Simulation summary

## Mg-Zr-Ir-Al compound MgZrIrAl (F$\bar{4}$3m, #216), using the MgZrIrIn cell parameters
hybrid DFT (HSE06) results
calculated smallest valence-to-conduction band gap at the same k-point: 1.782 eV

## iron gallium sulfide (FeGa$_2$S$_4$) (P$\bar{3}$m1, #164)
TASK results
calculated smallest valence-to-conduction band gap at the same k-point: 1.668 eV

## magnesium tin selenide (Mg$_3$SnSe$_4$) (Cmmm, #65)
optB88-vdW results
calculated smallest valence-to-conduction band gap at the same k-point: 1.743 eV

## MgCd3S2Te2 (Fmm2)
HLE16 results
calculated smallest valence-to-conduction band gap at the same k-point: 1.995 eV

## NbLa$_2$AsO$_8$ (I$\bar{4}$m2, #119), (100) biaxial strain, ε = +1%
evGW@r2SCAN results
calculated smallest valence-to-conduction band gap at the same k-point: 7.831 eV

## ordered Hf$_{0.25}$Zr$_{0.5}$Ti$_{0.25}$O$_2$ (Pm, #6), (001) biaxial strain, ε = +3%
evGW0@r2SCAN results
calculated smallest valence-to-conduction band gap at the same k-point: 6.418 eV

## 3R-InAgO$_2$, uniaxial [1$\bar{1}$00] strain of +1.2%
rMS-RPBEl results
calculated smallest valence-to-conduction band gap at the same k-point: 1.123 eV
lab value: unstrained InAgO2 (3-layer polytype, R-3m): smallest direct gap = 3.0 eV (powder, diffuse reflectance)

## Ge2Si (I-4m2), +3% shear strain between [001] and [110]
GLLB-SC results
calculated smallest valence-to-conduction band gap at the same k-point: 0.685 eV

## ordered GaP$_{0.25}$As$_{0.5}$Sb$_{0.25}$ (P$\bar{4}$2m, #111)
hybrid DFT (HSE06) results
calculated smallest valence-to-conduction band gap at the same k-point: 0.921 eV
hole effective mass (harmonic mean over directions): 0.145 mₑ

## MgSiSb2 (Pna21)
hybrid DFT (HSE06) results
calculated smallest valence-to-conduction band gap at the same k-point: 1.573 eV

## ordered PbSe$_{0.8}$Te$_{0.2}$ (R$\bar{3}$m, #166), (0001) biaxial strain, ε = +1%
hybrid DFT (HSE06) results
calculated smallest valence-to-conduction band gap at the same k-point: 0.884 eV
total energy per atom referenced to zero strain: 1.384 meV per atom
average in-plane normal stress (+ tensile, − compressive): 0.719 GPa

## barium scandium copper telluride (BaScCuTe$_3$) (P2$_1$/m, #11)
DFT (r2SCAN) results
calculated smallest valence-to-conduction band gap at the same k-point: 0.376 eV

## magnesium zinc iodide (Mg$_2$ZnI$_6$) (C2/m, #12)
HSE06+D3 results
calculated smallest valence-to-conduction band gap at the same k-point: 3.572 eV

## AlBN2 (P-4m2)
DFT-LDA results
calculated smallest valence-to-conduction band gap at the same k-point: 2.982 eV

## YAgS2 (P212121)
hybrid DFT (HSE06) results
calculated smallest valence-to-conduction band gap at the same k-point: 2.563 eV

## In$_2$CdSiN$_4$ (I$\bar{4}$2m, #121)
hybrid DFT (HSE06) results
calculated smallest valence-to-conduction band gap at the same k-point: 2.009 eV

## barium titanium sulfide (Ba$_3$Ti$_2$S$_7$) (I4/mmm, #139), at a pressure of 2 GPa
HISS results
remark: doubtful
calculated smallest valence-to-conduction band gap at the same k-point: 1.096 eV

## potassium beryllium phosphide (KBeP) (P6$_3$/mmc, #194)
hybrid DFT (HSE06) results
calculated smallest valence-to-conduction band gap at the same k-point: 2.003 eV

## LiScSSe (R3m, #160)
r2SCANh results
calculated smallest valence-to-conduction band gap at the same k-point: 3.153 eV

## Al$_2$GaBN$_4$ (I$\bar{4}$, #82), (001) biaxial strain, ε = -1%
DFT (PBEsol) results
calculated smallest valence-to-conduction band gap at the same k-point: 3.048 eV

## scandium indium aluminum nitride (Sc$_3$InAl$_2$N$_6$) (P$\bar{3}$m1, #164)
hybrid DFT (HSE06) results
calculated smallest valence-to-conduction band gap at the same k-point: 3.300 eV

## K$_2$H$_2$S (C2/c, #15)
hybrid DFT (HSE06) results
calculated smallest valence-to-conduction band gap at the same k-point: 4.936 eV

## zinc telluride (ZnTe) (P4$_2$/mnm, #136)
HISS+SOC results
calculated smallest valence-to-conduction band gap at the same k-point: 2.384 eV
lab value: ZnTe (F-43m): band gap = 2.26 eV (bulk)

## cesium aluminum oxide (CsAlO$_2$) (I$\bar{4}$2d, #122), using the RbAlO$_2$ cell parameters
hybrid DFT (HSE06) results
calculated smallest valence-to-conduction band gap at the same k-point: 6.795 eV

## SnCuLa3Se7 (P63, #173), (0001)-plane biaxial strain: +2.4%, cell clamped out of plane
hybrid DFT (HSE06) results
calculated smallest valence-to-conduction band gap at the same k-point: 2.391 eV

## cesium strontium magnesium sulfide (Cs$_2$SrMg$_2$S$_4$) (C2/m, #12)
hybrid DFT (HSE06) results
calculated smallest valence-to-conduction band gap at the same k-point: 3.753 eV

## SrAsH (P21/m), -0.8% biaxial strain in the (010) plane
DFT (PBEsol) results
calculated smallest valence-to-conduction band gap at the same k-point: 0.449 eV

## chalcopyrite BeSiN$_2$ (I$\bar{4}$2d, #122), (100) biaxial strain, ε = -0.75%
DFT (PBEsol) results
calculated smallest valence-to-conduction band gap at the same k-point: 3.349 eV

## calcium gallium oxide (CaGa$_2$O$_4$) (Cmcm, #63), using the CaIn$_2$O$_4$ cell parameters
TASK results
calculated smallest valence-to-conduction band gap at the same k-point: 2.980 eV

## ZnAuAgGeTe$_4$ (I$\bar{4}$, #82)
hybrid DFT (HSE06) results
calculated smallest valence-to-conduction band gap at the same k-point: 0.451 eV
hole effective mass (harmonic mean over directions): 0.109 mₑ

## BaSrSn (F-43m)
DFT (r2SCAN) results
calculated smallest valence-to-conduction band gap at the same k-point: 0.520 eV

## Te$_4$As$_3$PI$_4$ (P3m1, #156), uniaxial [1$\bar{1}$00] strain of +0.8%
HSE06+D3(BJ) results
calculated smallest valence-to-conduction band gap at the same k-point: 1.448 eV